Simulation summary

ScAu₂Mg in #225; LDA; calculated Eg: 0.0 eV
HfTiO₄ (hafnium titanate) in #141; r²SCAN; cell volume per atom: 12 Å3/atom
ZnO (zinc(II) oxide), +1.5% [0001] uniaxial strain; Tersoff (force field); lowest zone-centre optic mode frequency (negative when imaginary): 64.51 1/cm
GaBr₃ (gallium(III) bromide) in #167; GGA-PBEsol; calculated Eg: 0.8 eV
NbIr3 in Pm-3m; SCAN; heat of formation: -0.8 eV/atom
hexagonal tungsten carbide in #187, under biaxial strain of +3% in the (0001) plane, other dimensions fixed; r²SCAN; ρλ product along [001]: 38.87 10⁻¹⁶ Ω m²; elastic strain energy: 52.94 meV/atom; ⟨σ∥⟩ (tension positive): 25.18 GPa
Li2O in Fm-3m, +2% biaxial strain in the (001) plane, other dimensions held; HSE; calculated Eg: 6.5 eV; vs experiment: unstrained Li2O (Fm-3m): band gap = 8.0 eV
AlB2-type MgB2 in P6/mmm; GGA-PBEsol; intrinsic resistivity at 300 K: 6 μΩ cm; vs experiment: resistivity = 9.6 μΩ cm (polycrystal, 300 K)
zincblende boron phosphide, 20 GPa; GGA-PBE; calculated Eg: 1.2 eV; vs experiment: BP (F-43m) at ambient pressure: band gap = 2.0 eV (298 K)
Si2GeSn in P-4m2, -1.5% biaxial strain in the (001) plane; PET-OMat-S (machine-learned potential); cell volume per atom: 24 Å3/atom
Mg4SnSi in P4/mmm; PET-OMAD-S (machine-learned potential); bulk modulus: 46 GPa
YNiSb in F-43m; LDA; calculated lowest direct bandgap: 1.325 eV
InScN₂ in #156; GGA-PBE (remark: doubtful: it includes the strain energy of another functional's geometry); heat of formation: -0.8 eV/atom
Au₂S (aurous sulfide) in #224, (001) in-plane biaxial strain of +1%; HSE06@PBE; calculated lowest direct bandgap: 2.537 eV
NiCuAl₃ in #156; GGA-PBEsol (remark: without LO-TO splitting); highest optical phonon frequency at Γ: 386 1/cm
half-Heusler MgAuSn in #216; GGA-PBEsol; stiffness matrix element C44: 34.96 GPa; Hill-averaged Poisson ratio: 0.327; longitudinal sound velocity vl (polycrystalline): 3.727 km s⁻¹; polycrystalline transverse sound velocity: 1.891 km s⁻¹; elastic-constant Debye temperature TD: 225.2 K
Zr₂Ni in #140, +2.4% axial strain along [100] at fixed cross-section; GGA-PBEsol; dimensionless electron–phonon coupling λel-ph: 0.792; electron mean free path at room temperature: 2.064 nm
GaP (gallium(III) phosphide), (001) in-plane biaxial strain of -1.2%; PET-OMAD-S (machine-learned potential); elastic strain energy: 2.315 meV/atom; ⟨σ∥⟩ (tension positive): -1.529 GPa
SrMg₂Sb₂ in #164, (0001) in-plane biaxial strain of +1%; GGA-PBEsol; elastic strain energy: 1.612 meV/atom; ⟨σ∥⟩ (tension positive): 0.872 GPa
ceria (CeO2) in Fm-3m, -1% biaxial strain in the (001) plane; SevenNet-0 (machine-learned potential); lowest zone-centre optic mode frequency (negative when imaginary): 238.3 1/cm
orthorhombic OsB2 in Pmmn; r²SCAN+rVV10; DOS within ~0.4 eV of EF: 0.199 states/eV per atom
TiTaN2 in P-6m2; r²SCAN; DOS within ~0.2 eV of EF: 0.438 states/eV per atom; mean magnitude of the group velocity on the Fermi surface: 3.824 10⁵ m/s; Hill-averaged shear modulus GH: 178.4 GPa; Hill-averaged Young's modulus: 451.3 GPa; stiffness matrix element C11: 619.2 GPa; stiffness matrix element C12: 188.1 GPa
xenotime-type lutetium arsenate; PET-OMAD-S (machine-learned potential); Hill-averaged shear modulus GH: 55.23 GPa; Hill-averaged Young's modulus: 143.3 GPa; stiffness matrix element C11: 187.4 GPa; stiffness matrix element C12: 54.12 GPa; stiffness matrix element C13: 76.37 GPa; stiffness matrix element C33: 311.9 GPa
NbVMo in #107; r²SCAN; DOS within ~0.2 eV of EF: 0.978 states/eV per atom; mean magnitude of the group velocity on the Fermi surface: 4.399 10⁵ m/s; Hill-averaged shear modulus GH: 23.44 GPa; Hill-averaged Young's modulus: 67.75 GPa; stiffness matrix element C11: 327.0 GPa; stiffness matrix element C12: 147.5 GPa; vs experiment: NbVMo (alloy, Im-3m): shear modulus = 61.1 GPa (Hill average of constants from in-situ neutron diffraction), Young's modulus = 167.9 GPa (Hill average of constants from in-situ neutron diffraction)
B2 nickel monoaluminide, 7.5 GPa; GGA-PBE; stiffness matrix element C44: 135.1 GPa; Hill-averaged Poisson ratio: 0.311; longitudinal sound velocity vl (polycrystalline): 7.003 km s⁻¹; polycrystalline transverse sound velocity: 3.669 km s⁻¹; elastic-constant Debye temperature TD: 539.7 K; vs experiment: NiAl (Pm-3m) at ambient pressure: Poisson's ratio = 0.313 (polycrystal, 295 K); NiAl (B2, Pm-3m) at ambient pressure: C44 = 112 GPa (single crystal, 298 K)
fcc calcium; LDA; cell volume per atom: 38 Å3/atom; vs experiment: volume = 43.34 Å³/atom (diffraction)
B2NP in P3m1; PET-OMat-S (machine-learned potential); stiffness matrix element C44: 163.1 GPa; Hill-averaged Poisson ratio: 0.167; Vickers hardness (empirical model): 27.11 GPa; longitudinal sound velocity vl (polycrystalline): 11.96 km s⁻¹; polycrystalline transverse sound velocity: 7.560 km s⁻¹; elastic-constant Debye temperature TD: 1199 K
zinc-blende AlAs in F-43m, +0.8% uniaxial strain along [001]; GGA-PBEsol; cell volume per atom: 23 Å3/atom; vs experiment: unstrained AlAs (F-43m): volume = 22.67 Å³/atom (diffraction)
TiAgPt₂ in #187; GGA-PBEsol; heat of formation: -0.4 eV/atom
rocksalt tin arsenide in #225, 1.5 GPa; r²SCAN (remark: without LO-TO splitting); highest optical phonon frequency at Γ: 91 1/cm
GaAlN2 in R3m; r²SCAN+D4; harmonic average of the effective mass of holes over crystal directions: 0.526 m_e
Mg8Pb3Si in Pm-3m; LDA; calculated Eg: 0.0 eV